{"compound": "Ag1 Rb1 Te1", "space_group": "Pmma", "method": "HSE06", "calculated energy gap [eV]": 2.02}
{"compound": "Be1 Ge1 Ru1", "space_group": "Pnma", "method": "r2SCAN", "calculated density [g/cm3]": 8.10, "cohesion energy [eV per atom]": 4.92, "total DOS at the Fermi energy [per eV per atom]": 0.09}
{"compound": "layered lithium niobite", "system": "no spin", "method": "r2SCAN", "volume per atom [Å3/atom]": 9.5, "observed": "LiNbO2 (P63/mmc): volume 9.66 Å³/atom (diffraction)"}
{"compound": "K2 O11 Rb2 V4", "space_group": "C2", "method": "r2SCAN+U", "E_form [eV per atom]": -2.37}
{"compound": "cobalt metaborate (CoB2O4)", "space_group": "Pc", "method": "r2SCAN+U", "calculated minimum direct band gap [eV]": 3.89}
{"compound": "I2 K4 Mn1 O3", "space_group": "C2/m", "method": "r2SCAN+rVV10", "E_form [eV per atom]": -1.84}
{"compound": "Cs4 F13 Fe3", "space_group": "P2/m", "method": "r2SCAN+U", "E_form [eV per atom]": -2.86}
{"compound": "Ba1 La1 O6 Ti2", "space_group": "Fm-3m", "method": "r2SCAN+U", "compression modulus [GPa]": 188}
{"compound": "Al2 Li3", "space_group": "R-3m", "method": "r2SCAN", "calculated density [g/cm3]": 1.53, "energy relative to competing phases [meV/atom]": -8, "cohesion energy [eV per atom]": 2.58, "total DOS at the Fermi energy [per eV per atom]": 0.19}
{"compound": "Ca1 N2 Ti1", "space_group": "P4/nmm", "method": "HSE06", "calculated energy gap [eV]": 1.91}
{"compound": "Bi1 Hf1 K1 S4", "space_group": "Pmm2", "method": "r2SCAN+rVV10", "E_form [eV per atom]": -1.30}
{"compound": "Ge3 Rh4 Sb6 Te3", "space_group": "R3", "method": "r2SCAN", "magnetic moment [Bohr magnetons per atom]": 0.00}
{"compound": "Sr3H2Br4", "space_group": "P21/m", "system": "no spin", "method": "PBE", "calculated density [g/cm3]": 4.04, "cohesion energy [eV per atom]": 3.29}
{"compound": "NaMn2As2", "space_group": "P4mm", "method": "r2SCAN", "volume per atom [Å3/atom]": 23.6}
{"compound": "Co1 Ge1 Se3", "space_group": "P4_2/mcm", "method": "r2SCAN", "maximum local magnetic moment [μ_B]": 2.23, "magnetization [T]": 0.00, "min(E_non-FM) − EFM [meV per magnetic atom]": -138}
{"compound": "Li1 Te2 V1", "space_group": "P-3m1", "method": "PBE", "volume per atom [Å3/atom]": 23.2}
{"compound": "Cu1 K2 Se4 Ta1", "space_group": "Fddd", "method": "r2SCAN+rVV10", "volume per atom [Å3/atom]": 28.5, "observed": "volume 28.92 Å³/atom (293 K, diffraction)"}
{"compound": "Lu1 O6 Pb2 Sb1", "space_group": "Fm-3m", "method": "r2SCAN", "E_form [eV per atom]": -2.02}
{"compound": "Ag2 Ba2 Ni1 O2 S2", "space_group": "I4/mmm", "method": "r2SCAN linear response, mean field", "Néel temperature in the mean-field approximation (linear response) [K]": 321}
{"compound": "Rb2Be3(CN2)4", "space_group": "C2", "method": "DD-RSH-CAM with spin-orbit coupling", "calculated energy gap [eV]": 6.76}
{"compound": "Cu1 Nb1 S2", "space_group": "P6_3mc", "method": "r2SCAN", "E_form [eV per atom]": -0.89}
{"compound": "B1 Be1 Cr1 Ti1", "space_group": "Pmmn", "method": "r2SCAN", "maximum local magnetic moment [μ_B]": 1.63, "magnetization [T]": 0.00, "magnitude of the spin polarization at the Fermi level [%]": 0.0, "min(E_non-FM) − EFM [meV per magnetic atom]": -89}
{"compound": "Ir1 Rh1 Zn2", "space_group": "R-3m", "method": "r2SCAN", "volume per atom [Å3/atom]": 13.7}
{"compound": "dipotassium dicarbonate (K2C2O5)", "space_group": "C2", "method": "HSE06", "calculated energy gap [eV]": 7.10}